WNi3 (space group I4/mmm) by PET-OMat-S (machine-learned potential) -> isotropic shear modulus μ (Hill approximation) 89.16 GPa, aggregate Young's modulus Y (VRH) 238.1 GPa, single-crystal elastic constant C11 309.9 GPa, single-crystal elastic constant C12 225.5 GPa, single-crystal elastic constant C13 193.1 GPa, single-crystal elastic constant C33 327.7 GPa
Ti4PtS5Se5 (space group P3m1, trigonal) by rVV10 -> lowest optical phonon frequency at Γ (imaginary shown as negative) 16.03 cm^-1
NiCuN (space group P4/nmm, tetragonal), under 12 GPa by r2SCAN meta-GGA (remark: doubtful) -> lowest optical phonon frequency at Γ (imaginary shown as negative) 105.1 cm^-1
KNaBaSn (space group F-43m, cubic) by r2SCAN meta-GGA -> density ρ 3.701 g cm⁻³, mean nearest-neighbour (NN) spacing 3.592 Å, cell length a 8.296 Å, mean distance between the barium site and the 8 closest atoms 3.592 Å
Cs6Te2SeS (space group P3, trigonal) by r2SCAN meta-GGA (remark: doubtful) -> conduction-band effective mass 0.61 mₑ
HfZrTa2Si2 (space group I4mm, tetragonal) by TM -> electronic density of states near the Fermi level (within about 0.2 eV) 0.447 states/eV per atom
ScAgO2 (space group P63/mmc), at 12 GPa by HSE06 hybrid DFT -> calculated minimum direct band gap 4.095 eV
Ta2O5 (space group Pmmn, orthorhombic), -3% (001) biaxial strain by r2SCAN meta-GGA -> V/N 13.3 Å³ per atom [lab value: unstrained Ta2O5 (Pmmm): volume = 12.73 Å³/atom (diffraction)]
B2NP (space group Pmn21) by PBEsol+D3(BJ) (remark: doubtful: the gap is so narrow that the bands may be crossed or inverted) -> calculated energy band gap 0.14 eV
SnC (space group P42/mnm, tetragonal) by r2SCAN+D3(BJ)-ATM -> V/N 16.7 Å³ per atom
MgAcGeBr (space group R-3m, rhombohedral) by MACE-MPA-0+D3(BJ) (machine-learned potential) (remark: without LO-TO splitting) -> top zone-centre optical mode 258 cm^-1
CuRhF4 (space group Cmmm) by rVV10 -> magnetic moment 0.05 μB per atom
Tl2Au4SbBi (space group Fmmm) by WC (remark: doubtful) -> electronic density of states near the Fermi level (within about 0.2 eV) 0.416 states/eV per atom
Ge2STe (space group R3m, rhombohedral), under 2 GPa by DFT-LDA -> V/N 21.4 Å³ per atom
TaNb5Ir2 (space group I4/mmm) by HSE06 hybrid DFT -> V/N 16.9 Å³ per atom
In2Ga2S3Te (space group P3m1, trigonal) by rVV10 -> calculated energy band gap 0.17 eV
AlCo2Ga (space group Fm-3m, cubic) by TPSS -> V/N 11.4 Å³ per atom
GeSc2Te4 (space group R3m, rhombohedral) by rVV10 -> formation energy -0.84 eV atom⁻¹
Pt6SnPb5 (space group R32, rhombohedral), -2.25% (0001) biaxial strain by r2SCAN+SOC -> calculated energy band gap 0.00 eV
layered LiMoO2 (space group R-3m), at 2 GPa by r2SCAN meta-GGA -> cell length a 2.760 Å, lattice parameter c 15.99 Å, density ρ 6.371 g cm⁻³, mean nearest-neighbour (NN) spacing 2.059 Å, shortest center-to-vertex distance in the Li coordination polyhedron 2.040 Å, d_max from Li to its first coordination shell 2.040 Å [lab value: LiMoO2 (R-3m) at ambient pressure: a = 2.866, c = 15.474 Å (neutron powder diffraction)]
Y2Sc2AlN5 (space group R-3m) by HSE06 hybrid DFT -> V/N 11.9 Å³ per atom
MgHg4STe4 (space group I-4m2), at 4.5 GPa by PET-OMat-S (machine-learned potential) (remark: without LO-TO splitting) -> top zone-centre optical mode 290 cm^-1
CdLu3N (space group Pm-3m) by HISS -> V/N 20.7 Å³ per atom
chalcopyrite CdSnAs2 (space group I-42d, tetragonal), -1.5% (100) biaxial strain by DFT (PBEsol) -> lowest optical phonon frequency at Γ (imaginary shown as negative) 36.96 cm^-1